Task: estimate the PBEsol result for CoCu₃ (space group Cmmm) (+1% [100] uniaxial strain).
Answer: cell volume per atom 11 Å³ per atom

Q: What does LDA give for marcasite FeTe2 (space group Pnnm) (+2% uniaxial strain along [010])?
A: The calculated VBM–CBM gap is 0.0 eV.
When unstrained FeTe2 (marcasite, Pnnm) is measured, the band gap is 0.92 eV (polycrystal, thermal gap, from data above 600 K).

Task: estimate the PBE result for GeSi11 (space group P-4m2) (+2.4% biaxial strain in the (001) plane).
Answer: strain along the (001) plane normal -1.782 %

Task: estimate the PBE result for TiTaAl4 (space group Amm2) (+2% biaxial strain in the (010) plane).
Answer: longest center-to-vertex distance in the Ta coordination polyhedron 3.055 Å and strain along the (010) plane normal -1.480 %

Task: estimate the PBE+U result for InGaZnO₄ (IGZO) (space group R3m).
Answer: effective mass of electrons 0.20 m_e
When InGaZnO4 (amorphous) is measured, the electron mass is 0.34 m_e.

Task: estimate the LDA result for Mg₂Pt (space group P6₂22).
Answer: density of states N(E) averaged over approximately EF ± 0.4 eV 0.339 states/eV per atom

Task: estimate the PBE result for Al₃Os₂ (space group I4/mmm).
Answer: cell volume per atom 14 Å³ per atom

Task: estimate the PBE result for Sr₂MgWO₆ (strontium magnesium tungstate) (space group I4/m) (+0.5% [001] uniaxial strain) (remark: doubtful).
Answer: hole effective mass mh* harmonically averaged over directions 1.935 m_e

Q: What does r2SCAN+rVV10 give for Al₂NbO₁₂Pb₄Ta (space group I4/mmm)?
A: The lowest ω_opt(Γ) (< 0 if imaginary) is -55.08 1/cm.

Task: estimate the CHGNet 0.3.0 (machine-learned potential) result for CeLaO₃ (space group P3m1) (+2.4% biaxial strain parallel to (0001)).
Answer: strain energy 9.236 meV per atom and mean biaxial stress (tension positive) 3.781 GPa

Q: What does PBE give for Ag₂AlGaS₄ (space group I4̄)?
A: The effective mass of electrons is 0.19 m_e.

Q: What does CHGNet 0.3.0 (machine-learned potential) give for LiMg (space group P6̄m2) (+1.5% biaxial strain parallel to (101̄0)) (remark: without LO-TO splitting)?
A: The highest Γ-point phonon frequency is 253 1/cm.

Task: estimate the PET-OMat-S (machine-learned potential) result for PdPtTi₆ (space group P4/mmm).
Answer: lowest ω_opt(Γ) (< 0 if imaginary) 70.99 1/cm

Task: estimate the PET-OMat-S+D3(BJ) (machine-learned potential) result for HgI₄Pb (space group P3m1).
Answer: lowest ω_opt(Γ) (< 0 if imaginary) 14.28 1/cm

Q: What does LDA give for Mo₃Te₈V (space group P6̄m2) (+3% biaxial strain parallel to (0001))?
A: The magnetic moment is 0.1 Bohr magnetons per atom.

Task: estimate the PET-OMat-S+D3(BJ) (machine-learned potential) result for Na5LiS6 (space group Amm2).
Answer: cell volume per atom 20 Å³ per atom

Q: What does HSE06@PBE give for Al₂AsGaSb₂ (space group Imm2) (+0.5% biaxial strain parallel to (001))?
A: The calculated minimum vertical band gap is 1.198 eV.

Task: estimate the LAK result for MoWSb2 (space group P-3m1).
Answer: D(EF) 0.456 states/eV per atom

Q: What does PBE+U give for LaLuNi2O6 (space group Imm2) (spins ferromagnetic)?
A: The magnetic moment is 0.2 Bohr magnetons per atom.

Task: estimate the PET-MAD-S 1.6 (machine-learned potential) result for HfO₆Pb₂Ti (space group Pmm2) (+0.5% biaxial strain parallel to (001)).
Answer: lowest ω_opt(Γ) (< 0 if imaginary) -68.29 1/cm

Q: What does SevenNet-0 (machine-learned potential) give for Sr₂IrO₄ (distrontium iridium tetroxide) (space group I4/mmm)?
A: The cell volume per atom is 14 Å³ per atom.
In experiments on Sr2IrO4 (I41/acd), the volume is 13.89 Å³/atom (diffraction).

Q: What does RPBE give for 2H-gallium(III) phosphide (-1.5% biaxial strain parallel to (0001))?
A: The effective mass of electrons is 0.33 m_e.
In the lab, GaP (F-43m) shows an electron mass of 0.25 m_e (n-type, cyclotron mass, B along [100], pulsed-field cyclotron resonance).

Task: estimate the MACE-MPA-0+D3(BJ) (machine-learned potential) result for Cd₂MgSe₄Zn (space group P3m1).
Answer: E_form -0.8 eV atom⁻¹

Q: What does PET-OMAD-S (machine-learned potential) give for perovskite-type BInSc₃?
A: The cell volume per atom is 20 Å³ per atom.
In the lab, it shows a volume of 18.96 Å³/atom (diffraction).

Q: What does PBEsol give for CoPd (space group R3̄m) (+2.25% [0001] uniaxial strain, lateral dimensions fixed)?
A: The density of states N(E) averaged over approximately EF ± 0.2 eV is 1.190 states/eV per atom, the Fermi velocity averaged over the Fermi surface is 3.370 10⁵ m/s, the electron spin polarization in an energy window around EF is -73.92 % and the maximum local spin moment is 1.983 μB.
In experiments on unstrained CoPd (phase not stated), the ordered moment is 1.97 μB (for Co, neutron diffraction).

Task: estimate the r2SCAN result for Ge₂O₆Ti (space group C2).
Answer: calculated VBM–CBM gap 4.7 eV

Q: What does optB88-vdW give for 24R-silicon carbide (+1.5% biaxial strain parallel to (0001))?
A: The effective mass of electrons is 0.44 m_e.
Experiment gives unstrained SiC (phase not stated) an electron mass of 0.6 m_e (mean value).

Task: estimate the PET-OMAD-S (machine-learned potential) result for BaGe₂HfIn (space group Cmmm) (remark: without LO-TO splitting).
Answer: highest Γ-point phonon frequency 239 1/cm

Task: estimate the PET-OMAD-S+D3(BJ) (machine-learned potential) result for HfO₂ (hafnia) (space group P4₂/nmc).
Answer: cell volume per atom 11 Å³ per atom
When HfO2 (P21/c) is measured, the volume is 11.53 Å³/atom (diffraction).

Q: What does PBE give for HgMgTe₃Zn (space group P3m1)?
A: The hole effective mass mh* harmonically averaged over directions is 0.125 m_e.

Task: estimate the PBE result for Ba₂Hf₃O₉Pb (space group P4/mmm) (+1.5% biaxial strain parallel to (110)).
Answer: strain along the (110) plane normal -1.008 %

Task: estimate the r2SCAN result for Mg4HfTiO8 (space group C2/m) (remark: doubtful).
Answer: hole effective mass mh* harmonically averaged over directions 1.854 m_e